DFT results

r²SCAN run on monoclinic K2Mn2STeSe [No. 8] (remark: doubtful: it includes the strain energy of another functional's geometry) finished: E_f = -1.12 eV atom⁻¹
r²SCAN run on rhombohedral BaB2HfO6 [No. 148] finished: a-axis length = 5.161 Å, c = 16.82 Å, density ρ = 5.565 g/cm^3, average nearest-neighbor distance = 1.585 Å
HSE06 run on Al4B2N4AsP [Cm] finished: electron band mass = 0.31 m₀
r²SCAN run on trigonal Fe5Sn intermetallic [No. 164], -1.5% biaxial strain in the (0001) plane finished: magnetic moment = 2.17 Bohr magnetons per atom
rigid-ion Morse (force field) run on ZrGeO4 [P4/nbm], +2% biaxial strain in the (001) plane finished: strain energy = 13.09 meV atom⁻¹, mean in-plane stress (negative in compression) = 9.684 GPa
r²SCAN run on tetragonal K2TiWN4 (potassium titanium tungsten nitride) [No. 82] finished: mh* (harmonic average over directions) = 0.896 m₀, polycrystalline shear modulus in the Voigt-Reuss-Hill approximation = 28.04 GPa, Hill Young's modulus EH = 73.05 GPa, stiffness matrix element C11 = 123.4 GPa, stiffness matrix element C12 = 26.18 GPa
WC run on monoclinic Sr3RuO6 (strontium ruthenium oxide) [No. 12], -1% uniaxial strain along [100] finished: magnetic moment = 0.20 Bohr magnetons per atom
r²SCAN run on rhombohedral SrNiBr6 (strontium nickel bromide) [No. 148] finished: E_f = -1.12 eV atom⁻¹
HSE06 run on GdI3 (gadolinium iodide), 2D form finished: calculated VBM–CBM gap = 2.69 eV
GGA-PBEsol run on rhombohedral Sr3V2O8 (strontium vanadium oxide) [No. 166], +2% biaxial strain in the (10-10) plane finished: mean atomic volume = 14.2 A^3/atom; vs lab value: unstrained Sr3V2O8 (R-3m): volume = 14.10 Å³/atom (diffraction)
r²SCAN run on monoclinic Ag2CdSiS3Te [No. 8], +1.6% biaxial strain in the (001) plane finished: electron band mass = 0.18 m₀
SevenNet-0+D3(BJ) (machine-learned potential) run on rhombohedral Ag2MnSeO6 [No. 146] finished: lowest q = 0 optical phonon frequency ν_opt (minus sign if imaginary) = 86.27 1/cm
G0W0+BSE run on Li4HF3 [Pm-3m] finished: Eb^exc of the direct-exciton ground state = 1.716 eV, spectral position of the lowest-energy bright exciton = 9.498 eV, refractive index at 589 nm including excitonic effects = 1.503
HSE06 run on CsKSe [P4/nmm], on the lattice of CsTlSe finished: electron band mass = 0.28 m₀
revM11 run on monoclinic MgZn3Hg2Te6 (magnesium zinc mercury telluride) [No. 5], +1.6% biaxial strain in the (001) plane, other dimensions held finished: calculated lowest direct bandgap = 5.388 eV
GGA-PBEsol run on rock-salt YAs [Fm-3m] finished: calculated VBM–CBM gap = 0.00 eV